First-principles data

When BCuSSe [I2_12_12_1, orthorhombic] is calculated with HSE06, the calculated band-gap energy is 2.6 eV.
When 1T-zirconium(IV) sulfide [P-3m1, trigonal] is calculated with r2SCAN+D4, the D_calc is 3.70 g cm⁻³ and the decomposition energy (negative if stable) is -57 meV/atom. In the lab, it shows a density of 3.87 g/cm³ (hexagonal).
When AsFe2LaN [Cmcm, orthorhombic] is calculated with r2SCAN, the total magnetic moment per atom is 0.0 Bohr magnetons per atom.
When the (001) facet of Al2Ir2Nd [P4/nmm, tetragonal] is calculated with RPA, on RPBE's structures, the RPA adsorption energy of H is -0.44 eV.
We ran r2SCAN+rVV10 on the (010) surface of ScGe2 [Cmcm] and found that its surface energy per unit area is 1.5 J/m^2.
When MoPd16Si15 [Cm, monoclinic] is calculated with r2SCAN, the E_form is -0.4 eV atom⁻¹.
We ran r2SCAN+rVV10 on As5ClSr8 [I-4, tetragonal] and found that its average volume per atom is 30 Å^3/atom.
We ran r2SCAN+rVV10 on Na3SbTe3 [P2_13, cubic] and found that its average volume per atom is 31 Å^3/atom.
We ran r2SCAN on CdZn15Si8O40 [P1] and found that its shear elastic modulus is 30 GPa and its Young's modulus is 83 GPa.
We ran r2SCAN on FeLaRhSi2 [I-4m2, tetragonal] and found that its total magnetic moment per atom is 0.0 Bohr magnetons per atom.
When glaserite-type K3Na(SeO4)2 [P-3m1] is calculated with r2SCAN+rVV10, the average volume per atom is 15 Å^3/atom. As measured, it has a volume of 16.29 Å³/atom (diffraction).
When GeHfS3 [Pnma, orthorhombic] is calculated with HSE06+D3, the total magnetic moment per atom is 0.0 Bohr magnetons per atom.